Calculated properties

N12-SX predicts that a CsAlSe2(110) slab [Ama2] (11.0 Å film) (remark: doubtful: the cells may differ in a second way, such as a distortion that only some of them made, so their differences needn't come from the stated change) has an ionization potential of 5.6 eV.
GGA-PBEsol predicts that a neutral Cu vacancy (site 4 of 5) in Pt4NiCu11 [Fmmm] (32-atom cell, from the pure elements) has a defect formation energy of 1.5 eV.
MS-B86bl gives Ga2TeSe4 [I4/m] a volume of 29 Å³ per atom.
HSE gives a NaAgCdSe2(11-20) slab [P3m1] (4.3 Å film) a calculated band gap of 2.7 eV.
PBEsol+DMFT gives Zr4NiGe [I422] a largest lasting moment of a d shell in the paramagnet of 0.058 μB and a largest instantaneous moment of a d shell of 1.048 μB.
HISS gives a V_Al⁰ center (next to 8 Rh) in Rh3CuAl4 [Pmmm] (32-atom cell) a density of states within about 0.4 eV of the Fermi level of 0.285 states/eV per atom.
PET-MAD-S 1.6 (machine-learned potential) gives Ti4Ru8Sn3Ge [Pm-3m] a transverse speed of sound in a polycrystal of 3.581 km/s and an elastic Debye temperature of 480.3 K.
GGA-PBEsol predicts that Hg substituting for Al (site 2 of 2) in GaAl3N4 [P-4m2] (1 in 24) has a net spin moment of the cell of 1 μB and a largest spin moment on one atom of 0.136 μB.
GGA-PBEsol gives NbVCrCo [I4/mmm] a bulk modulus of 215 GPa.
GGA-PBEsol predicts that an Y3ZnGa2(110) slab [P4/mmm] (9.9 Å film) has a work function of 3.6 eV.
GGA-PBEsol predicts that Ta2Nb4Al7 [R-3m] has a density of states within about 0.4 eV of the Fermi level of 0.597 states/eV per atom and an energy of mixing from Ta6Al7 and Nb6Al7 in the R-3m structure of 4.072 meV/atom.
r²SCAN gives a Ge_Co center in a sheet of CoAlCl6 (1 in 4) (remark: doubtful: the cells may be in different spin or electronic states, so their differences needn't come from the stated change) a substitution energy of 0.6 eV.
LDA predicts that a neutral Zr vacancy (site 2 of 3) in Zr7TiN8 [P4/mmm] (32-atom cell) has a density of states within about 0.4 eV of the Fermi level of 0.348 states/eV per atom.
N12 gives TaV3Pt8Ni4 [I222] (remark: doubtful: it includes the strain energy of another functional's geometry) an energy of formation of -0.4 eV per atom.
optPBE-vdW gives a Hf2WSi2(101) slab [P4/mbm] (13.0 Å film) a work function of 4.0 eV.
HSE gives a Fe_Ni center in TbNiBC [P4/nmm] (1 in 8) a density of states within about 0.4 eV of the Fermi level of 0.153 states/eV per atom, a spin polarisation near the Fermi level of 5.72 %, a net spin moment of the cell of 50.2 μB and a largest spin moment on one atom of 5.968 μB.
vdW-DF-cx predicts that a neutral F vacancy in K2VFCl4 [P4/mmm] (32-atom cell, from the pure elements) (remark: doubtful: it includes the strain energy of another functional's geometry) has a defect formation energy of 5.4 eV.
r²SCAN gives a Bi_Ge center in Li2ZnGeS4 [Pc] (1 in 4) a net spin moment of the cell of 1 μB and a largest spin moment on one atom of 0.175 μB.
GGA-PBEsol predicts that a neutral N vacancy (next to 1 Hf, 2 Nb and 3 Ti) in HfTi5Nb2N8 [I4/mmm] (32-atom cell, from the pure elements) has a defect formation energy of 2.5 eV.
LDA gives a Ba2CoN2(001) slab [I4/mmm] (12.7 Å film) a net moment of 0.2 μB per atom.
HISS gives an ordered InP0.5As0.5(100) slab [Pca2_1] (10.9 Å film) a calculated smallest direct gap of 1.317 eV.
HSE predicts that Ag substituting for Lu in scheelite-type LuVO4 [I41/a] (1 in 8) has a calculated widest gap near the Fermi level of 2.359 eV and a calculated gap between filled and empty levels of 1.582 eV. As measured, undoped LuVO4 (I41/amd) has a band gap of 3.76 eV (optical absorption).
GGA-PBEsol predicts that the (001) surface of Sc6Ru5Co [Immm] (13.4 Å film) has a density of states within about 0.2 eV of the Fermi level of 0.744 states/eV per atom.
PBEsol+DMFT predicts that Si substituting for As in Pd5CuAs [P4/mmm] (1 in 4) has a largest lasting moment of a d shell in the paramagnet of 0.014 μB and a largest instantaneous moment of a d shell of 0.693 μB.